NaLiReI6 in P312 by r2SCAN (remark: not the ground state) => net magnetization 0.33 Bohr magnetons per atom
uranium diarsenide in P4/nmm, (100) facet, 5.9-Å-thick slab by LDA => net magnetization 0.45 Bohr magnetons per atom
Zr3Co2Au in P4/mmm by LDA => net magnetization 0.00 Bohr magnetons per atom
MnFe7 in Cmmm, (100) facet, 5.6-Å-thick slab by r2SCAN => net magnetization 3.07 Bohr magnetons per atom
FePtPdNi in I-4m2 by PBEsol => net magnetization 1.07 Bohr magnetons per atom
EuIrSn2 in Cmcm, (010) surface, 11.0 Å film by PBEsol => net magnetization 1.72 Bohr magnetons per atom
CeAgAs2 in P4/nmm by r2SCAN => net magnetization 0.10 Bohr magnetons per atom [lab value: CeAgAs2 (orthorhombic ordered variant of HfCuSi2 type, Pbcm): saturation moment per atom 0.3 μB (single crystal, in a saturating field, 2 K, isothermal magnetisation)]
RhCoZnAl in F-43m, (110) facet, 4.1-Å-thick slab by LDA => net magnetization 0.28 Bohr magnetons per atom
TiVO4 in C2221, (110) surface, 9.2 Å film by r2SCAN => net magnetization 0.17 Bohr magnetons per atom
AlPtNi12Cu2 in I4/mmm by PBEsol => net magnetization 0.30 Bohr magnetons per atom
SrEuMg2Bi4 in Cmcm by WC => net magnetization 0.85 Bohr magnetons per atom
NpCl4 in I41/amd, (110) surface, 14.5 Å film by PBEsol => net magnetization 0.60 Bohr magnetons per atom
Cs2AgFeCl6 in Fm-3m, (110) surface, 14.3 Å film by PBEsol (remark: not the ground state) => net magnetization 0.49 Bohr magnetons per atom
PuB12 in Fm-3m by OFR2 => net magnetization 0.32 Bohr magnetons per atom
UCuPO in P4/nmm by PBEsol => net magnetization 0.49 Bohr magnetons per atom
CrFe2Pd8 in C2/m, (001) surface, 11.6 Å film by HSE06 (remark: not the ground state) => net magnetization 1.15 Bohr magnetons per atom
AgP2VS6 in P2/c, sheet, 2 layers by rVV10 (remark: not the ground state) => net magnetization 0.20 Bohr magnetons per atom
Mn4GaAl5 in C2/m, (100) facet, 11.8-Å-thick slab by BLYP => net magnetization 1.01 Bohr magnetons per atom
La2NiCuO6 in R-3, (11-20) facet, 5.4-Å-thick slab by PBEsol => net magnetization 0.12 Bohr magnetons per atom
CrSeI in P21/m by HSE12s => net magnetization 1.00 Bohr magnetons per atom
SmTlSe2 in R-3m, (11-20) facet, 4.2-Å-thick slab by PBEsol => net magnetization 1.25 Bohr magnetons per atom
Sr2CoTcO6 in I4/m, (100) facet, 10.9-Å-thick slab by HISS (remark: not the ground state) => net magnetization 0.20 Bohr magnetons per atom
NpIr2Si2 in P4/nmm by LDA (remark: not the ground state) => net magnetization 0.69 Bohr magnetons per atom
GdCoC2 in Cc by PBEsol => net magnetization 1.75 Bohr magnetons per atom
MgY2CoO6 in R-3 by HSE06 => net magnetization 0.10 Bohr magnetons per atom
Fe4PtNi3 in R3m, (11-20) facet, 3.8-Å-thick slab by r2SCAN (remark: doubtful: the cells may differ in a second way, such as a distortion that only some of them made, so their differences needn't come from the stated change) => net magnetization 1.88 Bohr magnetons per atom
Mn2ZrWO8 in Cmmm, (010) facet, 10.5-Å-thick slab by HISS (remark: not the ground state) => net magnetization 0.67 Bohr magnetons per atom
D019 Co3Pt in P6_3/mmc, (0001) facet, 8.2-Å-thick slab by HSEsol => net magnetization 1.69 Bohr magnetons per atom
MnFeS2 in P-4m2, sheet, 1 layer by HSEsol => net magnetization 2.20 Bohr magnetons per atom
MnNiAl2 in P4/mmm by HISS => net magnetization 0.81 Bohr magnetons per atom [lab value: Ni0.5Mn0.5Al (alloy, Pm-3m): saturation moment per atom 0.385 μB (4 K, vibrating sample magnetometry)]
CsVI3 in P63/mmc, (10-10) surface, 20.7 Å film by PBEsol+U (remark: not the ground state) => net magnetization 0.60 Bohr magnetons per atom
MnIr2Al4 in R-3m, (0001) surface, 6.7 Å film by PBEsol (remark: doubtful) => net magnetization 0.44 Bohr magnetons per atom